| formula | space group | case | experiment | theory | calculated band gap [eV] |
|---|---|---|---|---|---|
| TiAl3-type Pd3In | I4/mmm | -1% biaxial strain in the (110) plane | - | HSE06 | 0.00 |
| Ag5Sn | P2/m | - | - | optB88-vdW | 0.00 |
| Ca2PCl | R-3m | - | - | GLLB-SC | 3.06 |
| MgZnSe2 | I-42d | - | - | r2SCAN | 2.59 |
| LiZnPO4 | I-4 | -0.5% uniaxial strain along [100] | - | DD-r2SCANH | 8.66 |
| Ba2Sr2Ti2Te7Se | P1 | at 2 GPa | - | optB88-vdW | 0.85 |
| TaW4 | I4/m | - | - | r2SCAN+SOC | 0.00 |
| LaTiTaO6 | P-31c | - | - | HSE06 | 5.24 |
| sodium monouranate | I4/mmm | - | - | r2SCAN | 2.29 |
| tetragonal scheelite bismuth vanadium tetraoxide | - | (001) in-plane biaxial strain of -1% | - | HSE06 | 3.28 |
| TlCu2InCl6 | R-3 | 4 GPa | - | SCAN0 | 4.23 |
| Cr2FeAl | Pmmm | (001) in-plane biaxial strain of -2.4% | - | optB88-vdW+SOC | 0.00 |
| TeSeO6 | R-3 | +2.4% strain along the [0001] axis, no transverse cell relaxation | - | GW (G0W0 from HSE06) | 2.92 |
| rock-salt lead monoselenide | Fm-3m | strained +4.5% in shear between [110] and [001] | unstrained PbSe (halite, Fm-3m): band gap 0.27 eV | r2SCAN+rVV10 | 0.25 |
| Ti4TaAg3Al2 | P4mm | - | - | HISS | 0.00 |
| Cs5F4I | C2/m | - | - | r2SCAN | 3.85 |
| Mg4SnSiO8 | P3m1 | - | - | HSE06 | 4.80 |
| Zn5Hg3S8 | P3m1 | - | - | HSE06 | 1.35 |
| 15R-ZnS | R3m | +2.4% uniaxial strain along [11-20] | unstrained ZnS (zincblende, F-43m): band gap 3.66 eV (300 K, direct) | HSE12s | 3.51 |
| Zr4Au | I4/mmm | - | - | r2SCAN+SOC | 0.00 |
| Sn4PbSeTe4 | R3m | - | - | HSE12 | 0.61 |
| In5N4As | I-4m2 | - | - | LDA | 0.00 |
| MgO2 | Pa-3 | - | MgO2 (Pa-3): optical gap 4.41 eV (nanostructure, UV-Vis absorption) | HISS | 7.99 |
| Zn4TaNbN6 | Cm | - | - | r2SCAN50 | 6.39 |